Calculated properties

ZnBi2Te4, ultrathin sheet, lattice fixed to that of MnBi2Te4 by DFT (PBE) → electron affinity (EA) 4.5 eV
orthorhombic SrGdMn2O6 (space group Cmmm, No. 65) by PBE+U → largest on-site spin moment 6.860 Bohr magnetons
GaS, ultrathin sheet, biaxially strained in plane by +4.8% by PBEsol+D3(BJ) (remark: without LO-TO splitting) → highest-frequency Γ mode without LO–TO splitting 337 1/cm
monoclinic W2Mo2BP (space group P2_1, No. 4), uniaxial strain ε = +1% along [100] by r2SCAN meta-GGA → cell length a 5.589 angstrom, lattice parameter b 5.020 angstrom, c 6.284 angstrom, crystal density 11.80 g/cm³, mean nearest-neighbour distance 2.282 angstrom, smallest first-neighbour distance of tungsten 2.249 angstrom
tetragonal CuSnO2 (space group P4mm, No. 99) by optB88-vdW (remark: doubtful) → DOS near E_F (about ±0.2 eV) 0.452 states/eV per atom, Fermi-surface average of v_F 3.240 10⁵ m/s
PbSi5N8 (space group R-3m), +1.5% biaxial strain in the (0001) plane by HSE06@PBE → calculated minimum vertical band gap 2.150 eV
monoclinic Sn2SiGe7C10 (space group C2, No. 5), applied [100]–[001] shear of +2.25% by HSE06 hybrid DFT → calculated energy gap 2.1 eV
epsilon-TiH2, +1.6% (001) biaxial strain, out-of-plane dimension fixed by DFT-LDA → calculated energy gap 0.0 eV [measured: unstrained TiH2 (phase not stated): band gap = 0 eV (a metal, no gap)]
trigonal Cd2Zn2SeSTe2 (space group P3m1, No. 156), lattice fixed to that of Hg2Zn2SeSTe2 by optB88-vdW+U → electron band mass 0.08 m0
orthorhombic BaCaTi2O6 (space group Amm2, No. 38) by RPBE → electron band mass 0.97 m0
orthorhombic PtIrGeSi (space group Pmn2_1, No. 31) by MACE-MPA-0 (machine-learned potential) → wavenumber of the lowest-lying optical phonon at the Brillouin zone centre (negative if imaginary) 53.88 1/cm
orthorhombic HfSiO4 (space group Cmmm, No. 65) by DFT (PBEsol) → average volume per atom 10 Å³ per atom [measured: HfSiO4 (I41/amd): volume = 10.73 Å³/atom (diffraction)]